Calculated properties

With PBE, we obtain for a neutral Te antisite on the Zn site in MgZnTe<sub>2</sub> (P3m1) (36-atom cell, μ<sub>i</sub> = μ<sub>i</sub>(pure element)) (remark: doubtful: it includes the strain energy of another functional's geometry) a formation energy of 2.57 eV.
With PBE+D4, we obtain for Sb substituting for Te in In2CTe (R3m) (1 in 7) (remark: doubtful: it includes the strain energy of another functional's geometry) a substitution energy of 0.93 eV.
Calculations on Al<sub>3</sub>PAs<sub>2</sub> (Cc) with revPBE yield a calculated smallest direct gap of 1.730 eV.
Calculations on F at the O position in rutile-type ZrO<sub>2</sub> (+1% equibiaxial strain parallel to (001), F doping level 25%) with PBE yield a net spin moment of the cell of 0.982 μB and a largest spin moment on one atom of 0.231 μB.
Calculations on MgZnRh4O8 (F-43m) with PBE yield a density of 6.525 g/cm³, a mean distance to the nearest neighbour of 2.038 Å, a lattice constant a of 8.620 Å, a mean distance from Mg to its 4 nearest neighbours of 2.024 Å and a mean distance from Zn to its 4 nearest neighbours of 2.029 Å.
Experiment gives C (P63/mmc) a work function of 4.8 eV (film, 7 layers, Kelvin probe force microscopy in ultra-high vacuum). Calculations on a sheet of C (R-3m) (1 layer) with optB88-vdW yield a work function of 4.41 eV.
Calculations on a neutral Cd vacancy (next to 1 Se and 3 Te) in Cd2SeTe (R3m) (28-atom cell) with TPSS (remark: doubtful: the moment doesn't fit the electron count, so bands are partly filled on this k-mesh) yield a net spin moment of the cell of 0.750 μB and a largest spin moment on one atom of 0.101 μB.
Calculations on a sheet of Ga<sub>6</sub>Se<sub>3</sub>TeS<sub>2</sub> with PW91 (remark: doubtful: it includes the strain energy of another functional's geometry) yield a formation energy of -0.58 eV per atom.
With PBEsol, we obtain for the (001) surface of rock-salt ScN (Fm-3m) (15.8 Å thick) a density of states within about 0.2 eV of the Fermi level of 0.016 states/eV per atom.
With r2SCAN, we obtain for In at the Al position (next to 8 Al, 2 Ta and 2 Ti) in TiTaNbAl<sub>9</sub> (Fmm2) (x_In = 3.7%) a lattice constant a of 5.432 Å, a lattice constant b of 8.595 Å, a lattice constant c of 16.29 Å, a mean distance from the doped site to its 12 nearest neighbours of 2.872 Å and a change in volume per atom of 1.145 %.
With r2SCAN, we obtain for Si at the P position in HfPN<sub>3</sub> (Amm2) (substitution level 1/6) a lattice constant a of 2.983 Å, a lattice constant b of 5.488 Å, a lattice constant c of 8.725 Å, a mean distance from the doped site to its 4 nearest neighbours of 1.769 Å and a change in volume per atom of 0.986 %.
With r2SCAN, we obtain for In<sub>3</sub>P<sub>2</sub>As (Cm) a lattice constant a of 15.65 Å, a lattice constant b of 4.217 Å, a lattice constant c of 10.06 Å and a β of the conventional cell of 105.7 °.
Calculations on the (11-20) surface of pilsenite (Bi4Te3) (R-3m) (11.1 Å film) with HSEsol yield a calculated band gap of 0.00 eV.
With vdW-DF-cx, we obtain for the (110) surface of FePtNi<sub>2</sub> (Pmmm) (6.2 Å thick) a net magnetic moment of 1.17 μB per atom.
With PBEsol, we obtain for the (11-20) surface of LuHf<sub>2</sub>Zr (P-6m2) (4.8 Å thick) a work function of 3.30 eV.
With PBEsol, we obtain for W2Co2BAs (Pmn21) a volume of 11.6 Å³ per atom.
With vdW-DF-cx, we obtain for PdPtGeSi (Pmn2<sub>1</sub>) (remark: doubtful: it includes the strain energy of another functional's geometry) a formation energy of -0.50 eV per atom.
With MACE-MPA-0 (machine-learned potential), we obtain for SnGeO<sub>4</sub> (Immm) a volume of 11.2 Å³ per atom.
With PBE+D3(BJ), we obtain for a sheet of HfZrS<sub>4</sub> (P2/m) (1L nanosheet) a formation energy of -1.60 eV per atom.
With HSE06@PBE, we obtain for a sheet of Sb4SSe2Te3 (Cm) (2 layers) a calculated smallest direct gap of 0.635 eV.
With MACE-MPA-0+D3(BJ) (machine-learned potential), we obtain for Al2CS (P3m1) a lowest optical phonon at the zone centre (negative if imaginary) of 151.7 cm⁻¹.
With MS2, we obtain for Ti<sub>2</sub>TaNbSi<sub>8</sub> (Pm) (remark: doubtful: it includes the strain energy of another functional's geometry) a formation energy of -0.32 eV per atom.
Measurements on bulk In2Ge2O7 (C2/m) find a band gap of 4.43 eV. With HSE06, we obtain for the (110) surface of monoclinic In<sub>2</sub>Ge<sub>2</sub>O<sub>7</sub> (10.6 Å thick) a calculated smallest direct gap of 3.337 eV.
Calculations on Sn at the Mo position in NbMoN<sub>2</sub> (P-6m2) (substitution level 1/9) with PBEsol yield a substitution energy of 2.70 eV.